First-principles data

crystal, symmetry, system, theory, remark, result, lab value
Ag2MgHgAs2S6, P1, -, DFT-PBEsol, -, volume per atom 21 Å^3/atom, -
PbIn9, C2, at the lattice parameters of PbSn9, PBE+D3, doubtful, electronic DOS g(EF) 0.486 states/eV per atom, -
InNaSe, P4/mmm, -, DFT-PBE, -, volume per atom 32 Å^3/atom, -
wurtzite zinc(II) selenide, -, -, DFT-PBE, -, electron effective mass 0.10 m₀, ZnSe (F-43m): electron mass 0.13 m_e